{"compound": "In2SSe", "space_group": "P63mc", "system": "two-dimensional structure, number of layers: 3", "method": "HSE06@PBE", "calculated direct band gap [eV]": 1.594}
{"compound": "perovskite GeMgO3 (100)", "space_group": "Pnma", "system": "film 5.1 angstroms in thickness", "method": "HSE06@PBE", "calculated direct band gap [eV]": 3.905, "expt.": "bulk GeMgO3 (Pbca): optical gap = 5.68 eV (polycrystal, 295 K, diffuse reflectance)"}
{"compound": "Mg3STe2", "space_group": "P-3m1", "method": "GGA-PBEsol", "calculated direct band gap [eV]": 1.153}
{"compound": "As3Ga2In (110)", "space_group": "Cmc21", "system": "film 12.0 angstroms in thickness", "method": "PBE+D3(BJ)", "calculated direct band gap [eV]": 0.963}
{"compound": "Al5GaN6", "system": "thin film exposing the (10-10) face, t_film ≈ 9 Å, surface ∥ parent {11-20}_hex, Sc replacing the outermost Al", "method": "rSCAN", "calculated direct band gap [eV]": 2.416}
{"compound": "BrIRb2", "space_group": "P4/mmm", "method": "HSE06@PBE", "calculated direct band gap [eV]": 4.987}
{"compound": "chalcopyrite MgSiN2", "space_group": "I-42d", "system": "(110) surface, 8.1 Å film", "method": "PBE0@PBE", "calculated direct band gap [eV]": 4.719, "expt.": "MgSiN2 (Pna21): smallest direct gap = 6.35 eV (film, optical transmittance)"}
{"compound": "AgHF2", "space_group": "R-3m", "system": "(10-10) surface, 8.9 Å film", "method": "PBE+D4", "calculated direct band gap [eV]": 0.968}
{"compound": "Cu2O4S", "space_group": "Fddd", "system": "two-dimensional structure, number of layers: 2", "method": "vdW-DF2", "calculated direct band gap [eV]": 1.624}
{"compound": "Al2AsP (100)", "space_group": "Pmn21", "system": "film 7.9 angstroms in thickness", "method": "HSEsol", "calculated direct band gap [eV]": 1.905}
{"compound": "PdPtTe4O10", "space_group": "P-1", "system": "sheet, 1 layer", "method": "HSE06", "calculated direct band gap [eV]": 1.583}
{"compound": "Ag2S", "space_group": "Cmcm", "system": "(010) surface, 7.4 Å film", "method": "GGA-PBE", "calculated direct band gap [eV]": 1.903, "expt.": "bulk Ag2S (P21/c): band gap = 1.0 eV (diffuse reflectance spectroscopy)"}